First-principles data

At the PBEsol level, Ta3NbAu6 (space group Amm2) shows an incompressibility of 200 GPa.
According to PBEsol, monoclinic ordered PbTe0.6S0.2Se0.2 (space group Cm, no. 8) has an incompressibility of 48 GPa.
According to PBEsol, CaMgPd2Ge2 (space group P-3m1) has an incompressibility of 79 GPa.
At the PBEsol level, orthorhombic Sr2AgGa (space group Amm2, no. 38) shows an incompressibility of 31 GPa.
According to PET-OMAD-S (machine-learned potential), BeHg5Se4Te2 (space group P3m1) has an incompressibility of 48 GPa.
According to PET-OMat-S (machine-learned potential), orthorhombic RhCu3 (space group Cmmm, no. 65) has an incompressibility of 168 GPa.
According to PBEsol, orthorhombic ordered Ga0.8Al0.2As (space group Imm2, no. 44) has an incompressibility of 70 GPa.
According to PET-OMAD-S (machine-learned potential), rhombohedral In4Ga3Sb3As4 (space group R3m, no. 160) has an incompressibility of 49 GPa.
According to PBEsol, orthorhombic Sc4Bi2AsTe (space group Cmmm, no. 65) has an incompressibility of 72 GPa.
According to MACE-MPA-0+D3(BJ) (machine-learned potential), tetragonal Ca4ZnO5 (space group I4, no. 79) has an incompressibility of 111 GPa.
At the PET-OMAD-S (machine-learned potential) level, trigonal NbWSi2C4 (space group P3m1, no. 156) shows an incompressibility of 213 GPa.
At the PBEsol level, Ca2MgIn3Zn4 (space group C222) shows an incompressibility of 54 GPa.
According to PET-OMat-S (machine-learned potential), monoclinic Ca3Cd2Sb4 (space group C2/m, no. 12) has an incompressibility of 34 GPa.
At the PET-MAD-S 1.6 (machine-learned potential) level, LuWN3 (space group Pm) shows an incompressibility of 125 GPa.
According to PBEsol, B3N2P (space group P3m1) has an incompressibility of 253 GPa.
At the PBEsol level, Sr2AuP (space group R-3m) shows an incompressibility of 35 GPa.
At the PBEsol level, trigonal MgTiTeO6 (space group P312, no. 149) shows an incompressibility of 122 GPa.
According to r²SCAN, RbBrCl2 (space group R-3m) has an incompressibility of 14 GPa.
At the PBEsol level, monoclinic RhNiAl2 (space group Cm, no. 8) shows an incompressibility of 180 GPa.
According to PBEsol, tetragonal VOsPt2 (space group P4/mmm, no. 123) has an incompressibility of 315 GPa.
At the PBEsol level, trigonal tellurium (Te) (space group P3121, no. 152) (at 0.5 GPa) shows an incompressibility of 40 GPa. In the lab, Te (trigonal chain structure, P3121) shows a bulk modulus of 19.4 GPa (high-pressure x-ray diffraction).
According to PBEsol, ScHfP2 (space group R-3m) has an incompressibility of 127 GPa.
At the PBEsol level, monoclinic Mg4ZnCdO6 (space group C2/m, no. 12) shows an incompressibility of 158 GPa.
At the PBEsol level, rhombohedral Y2Rh3Al (space group R-3m, no. 166) shows an incompressibility of 142 GPa.